First-principles data

Within DFT (PBE), Na9Sn4 in Cmcm is found to have a lattice constant a of 5.428 Å, a lattice constant b of 9.415 Å, a lattice constant c of 29.28 Å, a density of 3.027 g/cm³, a mean distance to the nearest neighbour of 3.162 Å and a shortest distance from Sn to its first shell of neighbours of 2.847 Å. Measurements on it find a = 5.42, b = 9.39, c = 29.62 Å (diffraction, on the paper's own axes).
A 2D slab of ordered WS0.5Se1.5 was studied in DFT (PBE), where its lattice constant a equals 3.278 Å, its lattice constant b equals 11.70 Å, its mean distance to the nearest neighbour equals 2.524 Å, its height between the outermost atoms equals 3.838 Å, its shortest distance from W to its first shell of neighbours equals 2.467 Å and its longest distance from W to its first shell of neighbours equals 2.815 Å.
Within DFT (PBEsol), VNiCu in Imm2, no. 44 (under uniaxial strain of -3% in the [001] direction) is found to have a lattice constant a of 2.492 Å, a lattice constant b of 3.702 Å, a lattice constant c of 7.293 Å, a density of 8.548 g/cm³, a mean distance to the nearest neighbour of 2.417 Å and a shortest distance from Ni to its first shell of neighbours of 2.418 Å.
ZrTiSn2Te8 in P2/m, no. 10 (-0.8% biaxial strain parallel to (100)) was studied in PBE+D3(BJ), where its lattice constant a equals 7.343 Å, its lattice constant b equals 3.829 Å, its lattice constant c equals 12.40 Å, its density equals 6.661 g/cm³, its mean distance to the nearest neighbour equals 2.840 Å and its shortest distance from Ti to its first shell of neighbours equals 2.745 Å.
Within DFT (PBEsol), NbRuCoAl in P4mm, no. 99 is found to have a lattice constant a of 3.060 Å, a lattice constant c of 5.809 Å, a density of 8.545 g/cm³, a mean distance to the nearest neighbour of 2.583 Å, a shortest distance from Ru to its first shell of neighbours of 2.608 Å and a longest distance from Ru to its first shell of neighbours of 3.060 Å.
Mn3FeGe2O8 in Imma, no. 74 was studied in PBE+U, where its lattice constant a equals 6.066 Å, its lattice constant b equals 12.22 Å and its lattice constant c equals 8.856 Å.
Within DFT (PBEsol), GeSi2N4 in P21/m (at 15 GPa) is found to have a lattice constant a of 7.560 Å, a lattice constant b of 2.913 Å, a lattice constant c of 7.619 Å, a density of 4.204 g/cm³, a mean distance to the nearest neighbour of 1.718 Å and a shortest distance from N to its first shell of neighbours of 1.701 Å.
Au2AgInSn4 in Pmn2_1, no. 31 (at p = 0.5 GPa) was studied in r2SCAN meta-GGA, where its lattice constant a equals 4.514 Å, its lattice constant b equals 11.20 Å, its lattice constant c equals 7.693 Å, its density equals 9.325 g/cm³, its mean distance to the nearest neighbour equals 2.819 Å and its mean distance from the Ag site to its 8 nearest neighbours equals 2.913 Å.
MgDy4Co in F-43m, no. 216 was studied in DFT (PBE), where its lattice constant a equals 13.53 Å.
Within DFT (PBE), MgMnB in P6222 is found to have a lattice constant a of 5.204 Å and a lattice constant c of 9.212 Å.
Mo2Ru3Ag3 in Amm2, no. 38 was studied in DFT (PBEsol), where its lattice constant a equals 4.443 Å, its lattice constant b equals 5.541 Å, its lattice constant c equals 9.729 Å, its density equals 11.35 g/cm³, its mean distance to the nearest neighbour equals 2.620 Å and its shortest distance from Ru to its first shell of neighbours equals 2.497 Å.
ZrSn3S8 in R-3m, no. 166 (+1.5% biaxial strain parallel to (0001)) was studied in DFT (PBEsol), where its lattice constant a equals 7.428 Å, its lattice constant c equals 17.76 Å, its density equals 4.132 g/cm³, its mean distance to the nearest neighbour equals 2.576 Å, its shortest distance from Zr to its first shell of neighbours equals 2.573 Å and its longest distance from Zr to its first shell of neighbours equals 2.573 Å.
Within DFT (PBE), Mo3Fe3Ge2 in Pmmm (-1.5% uniaxial strain along [100]) is found to have a lattice constant a of 3.289 Å, a lattice constant b of 4.096 Å, a lattice constant c of 8.211 Å, a density of 9.014 g/cm³, a mean distance to the nearest neighbour of 2.608 Å and a shortest distance from Mo to its first shell of neighbours of 2.588 Å.
Within DFT (PBE), InGa3AlN5 in Cm, no. 8 (under uniaxial strain of +1% in the [100] direction) is found to have a lattice constant a of 10.95 Å, a lattice constant b of 3.254 Å, a lattice constant c of 8.014 Å, a density of 5.655 g/cm³, a mean distance to the nearest neighbour of 1.964 Å and a shortest distance from N to its first shell of neighbours of 1.894 Å.
Hf2ZrS3Se3 in P3m1, no. 156 (-0.75% biaxial strain parallel to (0001)) was studied in r²SCAN+D3(BJ), where its lattice constant a equals 3.668 Å, its lattice constant c equals 18.15 Å, its density equals 6.137 g/cm³, its mean distance to the nearest neighbour equals 2.595 Å, its shortest distance from Hf to its first shell of neighbours equals 2.532 Å and its longest distance from Hf to its first shell of neighbours equals 2.658 Å.
Within DFT (PBE), Ga6AlSb7 in R3m (+1.6% uniaxial strain along [0001]) is found to have a lattice constant a of 4.386 Å, a lattice constant c of 76.51 Å, a density of 5.071 g/cm³, a mean distance to the nearest neighbour of 2.696 Å, a shortest distance from Sb to its first shell of neighbours of 2.695 Å and a longest distance from Sb to its first shell of neighbours of 2.726 Å.
Within PBE+D3(BJ), Hf2ZrSe4Te2 in C2/m, no. 12 (+3% biaxial strain parallel to (100)) is found to have a lattice constant a of 14.23 Å, a lattice constant b of 3.882 Å, a lattice constant c of 9.274 Å, a density of 6.921 g/cm³, a mean distance to the nearest neighbour of 2.715 Å and a shortest distance from Se to its first shell of neighbours of 2.658 Å.
NbMoN2 in P6_3/mmc, no. 194 was studied in DFT (PBE), where its lattice constant a equals 2.888 Å, its lattice constant c equals 11.58 Å, its density equals 8.616 g/cm³, its mean distance to the nearest neighbour equals 2.180 Å, its shortest distance from N to its first shell of neighbours equals 2.151 Å and its longest distance from N to its first shell of neighbours equals 2.266 Å.
GdZnTl in P6_3/mmc, no. 194 (-0.8% biaxial strain parallel to (0001)) was studied in DFT (PBEsol), where its lattice constant a equals 4.640 Å, its lattice constant c equals 7.210 Å, its density equals 10.55 g/cm³, its mean distance to the nearest neighbour equals 2.862 Å, its shortest distance from Tl to its first shell of neighbours equals 2.679 Å and its longest distance from Tl to its first shell of neighbours equals 2.679 Å.
Within DFT (PBEsol), Co2Ni3Si10 in I4/mmm, no. 139 is found to have a lattice constant a of 3.779 Å, a lattice constant c of 26.70 Å, a density of 5.006 g/cm³, a mean distance to the nearest neighbour of 2.292 Å, a shortest distance from Co to its first shell of neighbours of 2.273 Å and a longest distance from Co to its first shell of neighbours of 2.325 Å.
Ge3Cr2As4 in P63/mmc was studied in DFT (PBE), where its lattice constant a equals 7.695 Å and its lattice constant c equals 6.644 Å.
Within DFT (PBE), TiSi3O8 in P-4m2, no. 115 (at p = 6 GPa) is found to have a lattice constant a of 5.329 Å, a lattice constant c of 7.667 Å, a density of 1.984 g/cm³, a mean distance to the nearest neighbour of 1.614 Å and a mean distance from the Ti site to its 4 nearest neighbours of 1.769 Å.
NbReS2Te2 in P-6m2, no. 187 (at p = 3 GPa) was studied in PBE+D3(BJ), where its lattice constant a equals 3.327 Å, its lattice constant c equals 12.49 Å, its density equals 8.304 g/cm³, its mean distance to the nearest neighbour equals 2.584 Å, its shortest distance from Re to its first shell of neighbours equals 2.400 Å and its longest distance from Re to its first shell of neighbours equals 2.400 Å.
Within DFT (PBEsol), delta′-Ti2N in I4_1/amd, no. 141 is found to have a lattice constant a of 4.106 Å, a lattice constant c of 8.775 Å, a density of 4.927 g/cm³, a mean distance to the nearest neighbour of 2.030 Å, a shortest distance from N to its first shell of neighbours of 2.030 Å and a longest distance from N to its first shell of neighbours of 2.059 Å. When it is measured, a = 4.14, c = 8.805 Å (δ', 298 K, nominal composition, outside single-phase range). When Ti2N (P42/mnm) is measured, the density is 4.913 g/cm³ (X-ray density).